DFT results

[SG4] SrBi2O6 [P-31m, No. 162]: average volume per atom = 16.1 Å3/atom [expt.: volume 15.77 Å³/atom (diffraction)]
[PET-OMat-S (machine-learned potential)] SnNbGe2 [Pmc21, No. 26]: average volume per atom = 20.0 Å3/atom
[vdW-DF-C09] BaMg2H6 [P4/mmm] (remark: doubtful): harmonic mean of the directional hole effective masses = 0.587 m_0
[PET-OMAD-S+D3(BJ) (machine-learned potential)] ZnGePAs [Cc, No. 9]: average volume per atom = 20.3 Å3/atom
[PBEsol] AgCuCdSiTe4 [I-4, No. 82]: elastic stiffness c33 = 64.73 GPa, elastic stiffness c44 = 25.94 GPa, Poisson's ratio (Voigt–Reuss–Hill average) = 0.339, isotropic aggregate VP = 3.615 km s⁻¹, transverse wave speed cT in a polycrystalline solid = 1.783 km s⁻¹, θD from elastic constants = 194.4 K
[LDA] CoNi2In3 [P4/mmm, No. 123]: magnetization M = 0.08 Bohr magnetons per atom
[PET-MAD-S 1.6 (machine-learned potential)] Ti2V2CN3 [Pm, No. 6]: G_VRH = 158.0 GPa, Hill Young's modulus EH = 395.6 GPa, Poisson's ratio (Voigt–Reuss–Hill average) = 0.252, isotropic aggregate VP = 9.157 km s⁻¹, transverse wave speed cT in a polycrystalline solid = 5.275 km s⁻¹, θD from elastic constants = 832.3 K
[HSE06] TaTi2Ru3 [P4/mmm, No. 123]: average volume per atom = 14.7 Å3/atom
[optPBE-vdW] Cs4Ca4SbPAs2 [I4mm, No. 107]: effective mass of electrons = 0.23 m_0
[DD-RSH-CAM] MgZn3Te4 [P-43m, No. 215], +3% biaxial strain in the (110) plane: calculated band gap Eg = 2.30 eV [expt.: unstrained MgZn3Te4 (alloy, F-43m): band gap 2.4 eV (UV-vis-NIR transmittance)]
[optPBE-vdW] Rh3P2 [P-4m2, No. 115]: average volume per atom = 14.3 Å3/atom
[r2SCAN+D3(BJ)] Tl2O2ClI [Pmm2, No. 25], +3.6% biaxial strain in the (001) plane: softest optical mode frequency at q = 0 (negative if unstable) = 28.37 cm^-1